| Compound | Space group | Case | observed | Theory | Average volume per atom [Å^3/atom] |
|---|---|---|---|---|---|
| C14 Laves phase NbFe2 | P63/mmc | - | - | DFT-PBE | 13.1 |
| monoclinic HfVO4 | Pc, No. 7 | - | - | PET-OMat-S (machine-learned potential) | 10.9 |
| cubic TiNbAl2 | Fm-3m, No. 225 | - | - | DFT-PBEsol | 16.1 |
| monoclinic Cd3AlGaSnO8 | Cm, No. 8 | - | - | PET-OMAD-S+D3(BJ) (machine-learned potential) | 12.3 |
| rhombohedral Al5P4As | R3m, No. 160 | - | - | GFN1-xTB (tight binding) | 21.5 |
| cubic NaSb | Fd-3m, No. 227 | - | NaSb (P21/c): volume 29.80 Å³/atom (diffraction) | DFT-PBE | 28.2 |
| In4Al2P5Sb | Cm | - | - | PET-MAD-S 1.6 (machine-learned potential) | 25.2 |
| Mg2SSe | P-4m2 | +2.4% biaxial strain in the (001) plane | - | DFT (LDA) | 23.7 |